DFT results

## MnFe3Si4 in No. 146, gap: HSE06
r2SCAN, with independent particles results
thickness giving an optical density (OD) of 3 at a wavelength of 193 nm: 44 nm
n (film, λ = 193 nm): 2.99
k_film(193 nm): 2.28

## MnCuAl2 in I4/mmm
DFT-r2SCAN results
D_calc: 5.33 g/cm³
signed distance to the hull of all other phases (positive above): 66 meV per atom
E_coh: 3.79 eV per atom
DOS at the Fermi level: 0.44 per eV per atom

## cadmium silicon phosphide chalcopyrite, temperature: 300, bands: hse06, carriers: holes, doping: 19
phonons at Γ and the response to a field (r2SCAN) results
εs (AMSET input): 12.1
effective PO phonon energy ħω_PO: 38 meV

## Mn(BF4)F in C2/c
r2SCAN+U results
volume: 13.1 Å3/atom

## trigonal GST
rev-vdW-DF2 results
volume: 30.4 Å3/atom

## Li2BaSiTe4 in I-42m
DFT-HSE06 results
volume: 31.6 Å3/atom

## Mn3Ni7Ge2 in I4/mmm
DFT-r2SCAN results
modulus of rigidity (G): 75 GPa
Young's modulus of elasticity: 198 GPa

## Zr4N3 in No. 166
DFT-r2SCAN results
remark: the magnetic order is undecided
net magnetic moment μ: 0.09 μ_B/atom

## In3GaO6 in No. 206, spin polarisation off
DFT-r2SCAN results
volume: 12.3 Å3/atom

## Y4Ga2O in No. 64, temperature: 300
Boltzmann equation in the hybrid HSE06 results
mean relative phonon linewidth at 300 K (BTE, HSE06): 28.86 %

## Cu2HgSnSeS3 in Cm
DFT-r2SCAN results
enthalpy of formation: -0.37 eV per atom

## AuIn in No. 194
DFT-r2SCAN results
modulus of rigidity (G): 11 GPa
Young's modulus of elasticity: 32 GPa

## RbSc5Te8 in No. 12
r2SCAN+rVV10 results
volume: 31.4 Å3/atom

## La3Ta2N6 in No. 139
Eliashberg theory (on r2SCAN's linear response, with PBEsol's spin-orbit correction) results
Sommerfeld coefficient γ (r2SCAN, SOC-corrected where applicable): 4.40 mJ/(mol K²)
Tc (anisotropic Eliashberg, r2SCAN, any SOC correction included): 0.6 K
electron-phonon coupling strength: 0.41
superconducting transition temperature from isotropic Eliashberg theory: 0.5 K
intrinsic London penetration depth from r²SCAN, with any correction for spin-orbit coupling: 86 nm
ξ0 (clean limit, r2SCAN + any SOC correction): 1199 nm

## CuCd2GaTe4 in I-4
DFT-r2SCAN results
electronic part of the relative permittivity at the r²SCAN level: 9.39

## Ba6Bi3O(221) surface in No. 36
DFT-PBEsol results
surface formation energy: 0.35 J m-2

## Sc2GeTe4 in C2/m
r2SCAN's bands fitted to HSE06's (with spin-orbit coupling) results
SOC-included HSE06 gap of the input bands: 0.66 eV

## Ti4C3 in No. 12
DFT-r2SCAN results
theoretical electronic band gap: 0.00 eV

## AgCuAl2Se4 in I-42m
DFT-r2SCAN results
enthalpy of formation: -0.71 eV per atom

## Ag6BiF12(21-31) surface in No. 148
DFT-r2SCAN results
vacuum work function: 6.56 eV

## Cu2AlBS4 in I-4
Boltzmann equation in r2SCAN+rVV10 results
off-diagonal fraction κOD/κL at 300 K (BTE, r2SCAN): 2.00 %
κL anisotropy (max/min) at 300 K from the r²SCAN phonon BTE: 1.14
smallest principal value of the lattice thermal conductivity tensor at 300 K from the Boltzmann transport equation with r²SCAN: 7.35 W/m-K
mean fractional phonon linewidth at T = 300 K from r²SCAN Boltzmann transport calculations: 1.80 %
isotropically averaged lattice contribution to the thermal conductivity at 300 K (vdW-corrected r2SCAN): 7.69 W/m-K

## ullmannite-type BiIrTe
DFT-r2SCAN results
modulus of rigidity (G): 75 GPa
Young's modulus of elasticity: 185 GPa

## TlScS2 in No. 194
r2SCAN+rVV10 results
enthalpy of formation: -1.61 eV per atom

## Nd2Mn3Sb4S12 in P-1
r2SCAN with the gap of HSE06, with independent particles results
k_film(248 nm): 2.21
n (film, λ = 248 nm): 2.95

## chalcopyrite CdGeP2 in I-42d, gap: own, wavelength: 589, thickness: 500
r2SCAN with independent particles and HSEsol's gap, at long wavelengths results
zero-frequency IPA refractive index n(0): 3.18
Δn(ω→0) in the IPA: 0.011
experimental value: refractive index = 3.15 (chalcopyrite, at 10600 nm), size of the birefringence = 0.0135 (at 2100 nm, optically positive, prism)

## sigma-Ta2Al
r2SCAN, from the Fermi surface results
average unscreened plasma frequency: 2.28 eV

## AlCrO3 in No. 148
r2SCAN+U results
theoretical electronic band gap: 3.78 eV

## strontium trisulfide in No. 41
HSE06 with spin-orbit coupling, on the junction's k-mesh results
theoretical energy gap Eg of the crystal forming the junction (spin-orbit interaction included): 2.02 eV

## Hf4NbN4 in No. 87
the bands' velocities (r2SCAN, with PBEsol's spin-orbit correction) results
r2SCAN plasma energy including any spin-orbit correction: 3.74 eV

## CuBeGaSe3 in C2221, temperature: 300
Boltzmann equation in r2SCAN results
average lattice thermal conductivity at 300 K from the Boltzmann transport equation with r2SCAN: 10.07 W/m-K
lattice thermal conductivity along the least conductive direction at 300 K (r2SCAN): 8.99 W/m-K
κph anisotropy (most conductive over least conductive direction) at T = 300 K in r2SCAN: 1.19
r2SCAN average phonon linewidth-to-frequency ratio at 300 K: 1.2 %
off-diagonal fraction κOD/κL at 300 K (BTE, r2SCAN): 1.28 %

## Y3SiTe2 in Immm
r2SCAN+rVV10 results
enthalpy of formation: -1.44 eV per atom

## Ag2Au3 in P4/m
r2SCAN+rVV10 results
modulus of rigidity (G): 31 GPa
Young's modulus of elasticity: 86 GPa